Computed values

CSi7 (P-43m); LDA; electronic DOS in a window of about ±0.2 eV centered on the Fermi energy: 0.043 states/eV per atom; polycrystalline shear modulus in the Voigt-Reuss-Hill approximation: 77.92 GPa; Young's modulus (Voigt–Reuss–Hill average): 190.5 GPa; C11: 193.4 GPa; C12: 74.87 GPa; C44: 93.55 GPa
ordered Sb0.5As1.5In (P-6m2); LDA (remark: doubtful: it includes the strain energy of another functional's geometry); enthalpy of formation: 0.07 eV per atom
4H diamond (carbon) (P6_3/mmc); GGA-PBEsol; polycrystalline shear modulus in the Voigt-Reuss-Hill approximation: 530.1 GPa; Young's modulus (Voigt–Reuss–Hill average): 1143 GPa; C11: 1197 GPa; C12: 109.5 GPa; C13: 42.81 GPa [expt.: C (diamond, Fd-3m): shear modulus = 532.6 GPa (single crystal, GHz-ultrasonic interferometry), Young's modulus = 1140 GPa]
SnTiO4 (Cmmm); SevenNet-0+D3(BJ) (machine-learned potential); wavenumber of the lowest-lying optical phonon at the Brillouin zone centre (negative if imaginary): 56.93 1/cm
Sn2GeSi5 (Pmm2); GGA-PBE (remark: doubtful: it includes the strain energy of another functional's geometry); enthalpy of formation: 0.11 eV per atom
Bi2Na2S3Te (Cm), +1.6% strain applied along the [100] axis; PBEsol+D3; m_e*: 0.21 m₀
Zn4InScO7 (P63/mmc), +2% biaxial strain in the (0001) plane; r²SCAN; volume: 12.7 Å3/atom
Nb2W (P-3m1); GGA-PBE; volume: 17.3 Å3/atom
ordered AlSb0.25As0.75 (P-43m), -0.75% isotropic strain within the (001) plane; r²SCAN; strain energy: 0.960 meV atom⁻¹; average in-plane stress (σ_xx + σ_yy)/2 (tensile > 0): -0.846 GPa
Sn2V2S7Se (Cm), ferromagnetic order; vdW-DF-cx; computed energy gap: 0.00 eV
ordered Mg0.4Zn0.6O (Cm), +2.4% isotropic strain within the (001) plane; r²SCAN; a: 10.93 Å; lattice constant b: 3.310 Å; lattice parameter c: 7.873 Å; mass density: 4.497 g/cm^3; mean distance to the closest neighbouring atom: 1.977 Å; smallest first-neighbour distance of oxygen: 1.967 Å
AlMg10As (Amm2), +1.2% strain applied along the [010] axis; MACE-MPA-0 (machine-learned potential); volume: 21.8 Å3/atom
TiWTa3C5 (Imm2); GGA-PBEsol; volume: 10.6 Å3/atom
FeNaH4 (Cmmm); PET-OMat-S (machine-learned potential) (remark: doubtful: it includes the strain energy of another functional's geometry); enthalpy of formation: 0.13 eV per atom
Ba2TiPbO6 (Amm2), +3.6% biaxial strain in the (100) plane, other dimensions held; GGA-PBE; hole effective mass (harmonic mean over directions): 1.345 m₀
Sn2Ge2SSe3 (Pm); LDA; bulk modulus B: 40 GPa
Ni2Ag3Cu2Ga (Pmmm); PET-MAD-S 1.6 (machine-learned potential); volume: 13.7 Å3/atom
Ni4Hf3 (R-3); PET-OMat-S (machine-learned potential) (remark: without LO-TO splitting); highest Γ-point phonon frequency: 207 1/cm
zirconium silicate (ZrSiO4) (I4_1/amd), -1.5% strain applied along the [110] axis; rigid-ion Morse (force field); volume: 10.9 Å3/atom [expt.: unstrained ZrSiO4 (I41/amd): volume = 10.91 Å³/atom (diffraction)]
Cu2Co3 (Immm), +1.6% strain applied along the [100] axis; LDA; electronic DOS in a window of about ±0.2 eV centered on the Fermi energy: 1.060 states/eV per atom; spin polarisation in the vicinity of the Fermi level: -65.77 %; largest atomic spin magnetic moment: 1.454 μ_B; strain energy: 1.813 meV atom⁻¹; σ_uniaxial (tensile > 0): 3.729 GPa
α-MoSi2 (I4/mmm); PET-MAD-S 1.6 (machine-learned potential) (remark: without LO-TO splitting); highest Γ-point phonon frequency: 424 1/cm [expt.: highest zone-centre phonon = 440 cm⁻¹ (Raman scattering)]
Ga3In3S2Se4 (Cm), -1.5% isotropic strain within the (001) plane; SevenNet-0+D3(BJ) (machine-learned potential); volume: 25.5 Å3/atom
indium(III) sulfide (In2S3) (P6_1), lattice parameters set to In2Se3 values; HSE06@PBE; computed energy gap: 2.56 eV [expt.: unstrained In2S3 (β, I41/amd): band gap = 2.0 eV (direct)]
TaNbAl6 (C2/m), +2.4% uniaxial strain along [001], other dimensions held; r²SCAN; electronic DOS in a window of about ±0.4 eV centered on the Fermi energy: 0.147 states/eV per atom; strain energy: 7.773 meV atom⁻¹; σ_uniaxial (tensile > 0): 6.506 GPa